First-principles data

At the DFT (PBEsol) level, Ba3Ir4Sb4 [I-43m] shows a density of 10.09 g/cm³ and a states at Fermi level of 1.17 per eV per atom.
According to DFT (PBEsol), Zr-doped Al (dilute limit, +1 GPa, 520 °C) (remark: positive pressure is hydrostatic tension) has an exchange barrier of 1.04 eV and an attempt frequency of 5.48 THz.
At the r2SCAN meta-GGA level, Mo3Ge4Si2 [P4/nmm] shows a density of 7.67 g/cm³, an energy above competing phases of 26 meV/atom, a cohesive energy of 4.87 eV/atom and a states at Fermi level of 0.12 per eV per atom.
According to r²SCAN+U, Sr2CoVO6 [Fm-3m] has a density of 5.81 g/cm³.
According to DFT (PBEsol), PtSi2 on Si, type A, doped to 2.5 × 10²⁰ cm⁻³ has a work of separation of 2.38 J/m².
According to DFT (PBE), Ta3Nb2Sb4 [Cm] has a density of 10.48 g/cm³, an energy above competing phases of 13 meV/atom, a cohesive energy of 5.67 eV/atom and a states at Fermi level of 0.45 per eV per atom.
According to HSE06+D3, YBiO2S [P3m1] has a calculated least direct gap of 3.82 eV, a density of 7.16 g/cm³ and an energy above competing phases of 59 meV/atom.
At the PBE with harmonic solubility and trapping level, H in W with 100 ppm Hf at 315 °C shows a log10 of the apparent Sieverts' constant in mol/(m³ Pa^½) of -8.85.
As measured, Ba2In2O5 (Ima2) has an optical gap of 2.94 eV (at an unstated temperature, by diffuse reflectance spectroscopy, on a polycrystal). According to HSE06 hybrid DFT, barium indate (Ba2In2O5) [Ima2] has a calculated least direct gap of 2.19 eV.
At the r2SCAN meta-GGA level, Hf2NiGa8 [P4/mmm] shows a magnetic moment of 0.00 μB/atom.
At the r2SCAN meta-GGA level, Ba3SnH5 [R-3m] shows a calculated band gap of 0.00 eV.
At the r2SCAN meta-GGA level, Li2MoO4 [Pnma] shows a magnetic moment of 0.00 μB/atom.